DFT results

orthorhombic Pt5 Sc2 U1 Zr2 [Cmcm, orthorhombic] / r2SCAN / maximum local magnetic moment 2.00 μB / volume magnetization μ0M 0.00 T / magnitude of the spin polarisation P at the Fermi energy 0.0 % / energy by which FM order is favored over the best competing order -10 meV per magnetic atom
rhombohedral Ag1 Co3 Cr1 Se5 [R3m, rhombohedral] / r2SCAN / maximum local magnetic moment 2.93 μB / volume magnetization μ0M 0.00 T / energy by which FM order is favored over the best competing order -107 meV per magnetic atom
MnO(OH) [Pnma] / r2SCAN+U+rVV10 / maximum local magnetic moment 3.30 μB / volume magnetization μ0M 0.00 T / energy by which FM order is favored over the best competing order -35 meV per magnetic atom
trigonal Br6 Cs2 Ta1 V1 [P-3m1, trigonal] / r2SCAN+U / maximum local magnetic moment 2.45 μB / volume magnetization μ0M 0.00 T
CsCr2F6 [F222] / r2SCAN+U / maximum local magnetic moment 3.11 μB / volume magnetization μ0M 0.00 T / energy by which FM order is favored over the best competing order -4 meV per magnetic atom
hexagonal Cl3 Rb1 V1 [P63/mmc, hexagonal] / r2SCAN+U+rVV10 / maximum local magnetic moment 2.43 μB / volume magnetization μ0M 0.00 T / energy by which FM order is favored over the best competing order -127 meV per magnetic atom [measured: ordered moment 2.31 μB (for V, neutron diffraction)]
rhombohedral Co1 Fe4 Ga1 O8 [R3m, rhombohedral] / r2SCAN+U / maximum local magnetic moment 3.95 μB / volume magnetization μ0M 1.24 T / energy by which FM order is favored over the best competing order -62 meV per magnetic atom
hexagonal Fe2 Ga2 S5 [P63/mmc, hexagonal] / r2SCAN+rVV10 / maximum local magnetic moment 3.32 μB / volume magnetization μ0M 0.00 T / magnitude of the spin polarisation P at the Fermi energy 0.0 %
RbVWBr6 [P3m1] / r2SCAN+U+rVV10 / maximum local magnetic moment 2.51 μB / volume magnetization μ0M 0.00 T / energy by which FM order is favored over the best competing order -144 meV per magnetic atom
orthorhombic Fe1 Li2 O2 [Immm, orthorhombic] / r2SCAN / maximum local magnetic moment 3.41 μB / volume magnetization μ0M 0.00 T / energy by which FM order is favored over the best competing order -24 meV per magnetic atom
tetragonal F2 I4 Mn1 Sr2 [P-4m2, tetragonal] / r2SCAN+rVV10 / maximum local magnetic moment 4.38 μB / volume magnetization μ0M 0.00 T / energy by which FM order is favored over the best competing order -65 meV per magnetic atom
cubic Cu1 F6 Fe1 K2 [Fm-3m, cubic] / r2SCAN / maximum local magnetic moment 3.88 μB / volume magnetization μ0M 0.00 T / energy by which FM order is favored over the best competing order -8 meV per magnetic atom